First-principles data

zirconium silicate (P6<sub>3</sub>mc) / rigid-ion Morse (force field) / mean atomic volume 24.4 Å³ per atom [experiment: ZrSiO4 (I41/amd): volume = 10.93 Å³/atom (diffraction)]
TiSi3C4 (P3m1), at 4.5 GPa / DFT (PBEsol) / mean atomic volume 10.7 Å³ per atom
molybdenum monoarsenide (I4<sub>1</sub>md) / DFT (PBEsol) / mean atomic volume 15.9 Å³ per atom
titanium niobium nitride (Ti<sub>2</sub>NbN<sub>3</sub>) (I4/mmm) / r2SCAN meta-GGA / mean atomic volume 10.0 Å³ per atom
ruthenium tungsten oxide (RuWO<sub>5</sub>) (Amm2) / DFT (PBEsol) / mean atomic volume 12.8 Å³ per atom
WMoSSe<sub>3</sub> (Cm) / PET-OMat-S+D3(BJ) (machine-learned potential) / mean atomic volume 19.3 Å³ per atom
CoNi<sub>3</sub>Ge<sub>2</sub>Si<sub>2</sub> (Pm), -0.75% biaxial strain parallel to (001) / DFT (PBE) / mean atomic volume 12.7 Å³ per atom
W2CoB2 (Immm), at 2 GPa / PET-MAD-S 1.6 (machine-learned potential) / mean atomic volume 10.1 Å³ per atom [experiment: W2CoB2 (Immm) at ambient pressure: volume = 10.26 Å³/atom (diffraction)]
Ga<sub>2</sub>ScB<sub>3</sub>N<sub>6</sub> (P3m1) / DFT (PBE) / mean atomic volume 9.2 Å³ per atom
Si<sub>3</sub>CO<sub>8</sub> (C2/m), under 12 GPa pressure / DFT (PBE) / mean atomic volume 7.5 Å³ per atom
Sr2TiHfO6 (P4/mmm) / DFT (PBE) / mean atomic volume 13.2 Å³ per atom
hafnium titanium vanadium oxide (HfTi<sub>2</sub>VO<sub>8</sub>) (Pmmm), -1% strain applied along the [001] axis / DFT (PBEsol) / mean atomic volume 10.6 Å³ per atom
ZrTi<sub>3</sub>Si<sub>2</sub>Ge<sub>2</sub> (Pmm2) / PET-OMAD-S (machine-learned potential) / mean atomic volume 15.8 Å³ per atom
barium iron niobate (Fm-3m) / PBE+U / mean atomic volume 13.8 Å³ per atom
scandium niobium silicide (ScNbSi<sub>2</sub>) (Pmn2<sub>1</sub>), +1.2% biaxial strain parallel to (010) / DFT (PBEsol) / mean atomic volume 16.4 Å³ per atom
NbP (I41md), -1% biaxial strain in the (110) plane / PET-OMat-S (machine-learned potential) / mean atomic volume 15.9 Å³ per atom